Calculated properties

Task: estimate the DFT-PBE result for a nanosheet of HfSTe (+0.5% biaxial strain in its plane) (remark: doubtful).
Answer: conduction band minimum below the vacuum level 4.62 eV

Task: estimate the DFT (r2SCAN) result for Ni2LiSbO4 in P4/nmm, tetragonal.
Answer: net magnetic moment μ 0.00 μ_B/atom

Q: What does DFT-PBEsol give for high quartz (silica)?
A: The atomic volume is 13.7 Å³/atom.
As measured, it has a volume of 13.23 Å³/atom (diffraction).

Task: estimate the RPBE result for Ta3CN2 in Amm2, orthorhombic (-1.2% biaxial strain in the (001) plane).
Answer: average DOS within approximately ±0.2 eV of the Fermi level 0.210 states/eV per atom

Q: What does SevenNet-0 (machine-learned potential) give for rock-salt YbS in Fm-3m?
A: The atomic volume is 22.8 Å³/atom.
As measured, it has a volume of 22.87 Å³/atom (diffraction).

Task: estimate the DFT-PBE result for Ga2Ni2La3 in Pbcm, orthorhombic.
Answer: unit-cell parameter a 5.755 angstrom, unit-cell parameter b 8.325 angstrom and cell length c 13.19 angstrom

Task: estimate the WC result for AlScGaInS6 in R3, rhombohedral.
Answer: atomic volume 19.7 Å³/atom

Q: What does PET-OMat-S (machine-learned potential) give for Mo3TlTe3 in P63/m (+1.5% uniaxial strain along [11-20], other dimensions held)?
A: The strain energy is 0.675 meV/atom and the axial stress under uniaxial loading (tensile positive) is 0.515 GPa.

Task: estimate the PET-OMAD-S (machine-learned potential) result for AlGa4P3As2 in Cm, monoclinic.
Answer: lowest optical phonon frequency at Γ (imaginary shown as negative) 67.32 cm⁻¹

Q: What does GFN1-xTB (tight binding) give for silicon carbide (SiC) in P63mc, hexagonal?
A: The theoretical minimum direct band gap is 2.979 eV.
As measured, SiC (cubic, F-43m) has a smallest direct gap of 6.0 eV (300 K).

Q: What does MACE-MPA-0 (machine-learned potential) give for TlSbHf2O6 in Amm2, orthorhombic?
A: The formation energy per atom is -2.63 eV per atom.

Q: What does DFT-PBEsol give for GaSc5N6 in C2/m, monoclinic?
A: The theoretical band gap Eg is 0.20 eV.

Task: estimate the DFT-PBE result for GdMg in Pm-3m, cubic (on the lattice of MgSc).
Answer: theoretical band gap Eg 0.00 eV

Q: What does DFT (LDA) give for Hg2SeTe in P3m1, trigonal?
A: The lowest optical phonon frequency at Γ (imaginary shown as negative) is 18.13 cm⁻¹.

Task: estimate the DFT (r2SCAN) result for PbAlIn2Sr2 in P3m1, trigonal (+2.4% uniaxial strain along [1-100]).
Answer: theoretical band gap Eg 0.00 eV

Task: estimate the PET-OMat-S (machine-learned potential) result for galena (lead sulfide) (-0.5% biaxial strain in the (001) plane).
Answer: lowest optical phonon frequency at Γ (imaginary shown as negative) 40.48 cm⁻¹

Q: What does DFT-PBEsol give for Cd2SSe in P4/mmm, tetragonal (started as P4/mmm)?
A: The formation energy per atom is -0.49 eV per atom.

Task: estimate the DFT (r2SCAN) result for AlMn3Co4 in Im-3m, cubic.
Answer: average DOS within approximately ±0.2 eV of the Fermi level 0.534 states/eV per atom, spin polarization P close to the Fermi level 80.09 % and maximum local spin moment 2.967 Bohr magnetons

Q: What does LAK give for WMoN2 in Pmm2 (+1.5% uniaxial strain along [100])?
A: The average DOS within approximately ±0.2 eV of the Fermi level is 0.524 states/eV per atom and the mean carrier speed at the Fermi energy is 5.519 10⁵ m/s.

Task: estimate the MACE-MPA-0 (machine-learned potential) result for Co2Cu2InGa in P-6m2.
Answer: K0 133 GPa

Task: estimate the DFT-PBE result for RuBiO3 in R3c, rhombohedral (-1.6% biaxial strain in the (0001) plane).
Answer: theoretical band gap Eg 0.00 eV

Q: What does DFT-PBEsol give for In6GaP7 in R3m, rhombohedral?
A: The formation energy per atom is -0.22 eV per atom.

Task: estimate the PET-OMat-S (machine-learned potential) result for defect chalcopyrite HgGa2Se4 in I-4 (remark: without LO-TO splitting).
Answer: highest optical phonon frequency at Γ 238 cm⁻¹

Q: What does DFT-PBEsol give for SnHfO4 in Cmmm, orthorhombic (-1% uniaxial strain along [010])?
A: The unit-cell parameter a is 6.767 angstrom, the unit-cell parameter b is 6.757 angstrom, the cell length c is 3.205 angstrom, the ρ is 8.185 g/cm3, the average nearest-neighbor distance is 2.067 angstrom and the shortest O nearest-neighbour distance is 2.062 angstrom.